DFT results

r²SCAN+rVV10 run on La3Ni2N3P2 [I4/mmm], neutral N vacancy (next to 1 P), 50-atom cell, from the pure elements finished: formation enthalpy = 2.3 eV
PET-OMAD-S (machine-learned potential) run on hexagonal CuTiGe [P6_3mc] finished: elastic stiffness c44 = 82.71 GPa, isotropic Poisson ratio (VRH) = 0.264, polycrystalline P-wave velocity = 5.709 km/s, shear sound speed (polycrystalline) = 3.232 km/s, Debye temperature ΘD from the average sound velocity = 442.9 K
vdW-DF3-opt1 run on hexagonal Hf3Co2Zn3 (10-10) [P-62m], 17.4 Å film (remark: doubtful: it includes the strain energy of another functional's geometry) finished: specific surface energy = 2.4 J/m2
DFT (r2SCAN) run on orthorhombic ZrAuAl2 (100) [Cmcm], 10.2 Å film finished: N(E) within ~0.2 eV of EF = 0.568 states/eV per atom
TPSS run on open-framework elemental silicon (Si24), substitutional silver dopant (site 1 of 3), 4.17% Ag finished: calculated occupied-unoccupied gap = 0.000 eV
r²SCAN+D3(BJ) run on orthorhombic Mg5InGa2 [C222] finished: calculated band-gap energy = 0.0 eV
r²SCAN+rVV10 run on trigonal TiRhZn [P-3m1] finished: N(E) within ~0.2 eV of EF = 0.497 states/eV per atom
DFT (r2SCAN) run on tetragonal ScIrAu2 [P4/mmm] finished: N(E) within ~0.4 eV of EF = 0.185 states/eV per atom
DFT (r2SCAN) run on hexagonal yttrium disilicide, magnesium at the silicon position, 1 in 16 finished: N(E) within ~0.4 eV of EF = 0.450 states/eV per atom
SCAN+rVV10 run on tetragonal Rh2CoSb finished: magnetic moment = 0.6 μB/atom [measured: saturation moment per atom 0.65 μB (tetragonal D0_22 Heusler, single crystal, 2 K, magnetometry)]
DFT-PBEsol run on tetragonal Sc2Sn3Bi [I4_1/amd], antimony at the tin position (next to 2 Bi, 6 Sc and 4 Sn), 1 in 12 (remark: doubtful: it relaxed to a cell whose proportions differ from the given one's by over 8%) finished: N(E) within ~0.4 eV of EF = 0.484 states/eV per atom
PBEsol+D3(BJ) run on monoclinic In5GaN6 [P2] finished: calculated occupied-unoccupied gap = 0.021 eV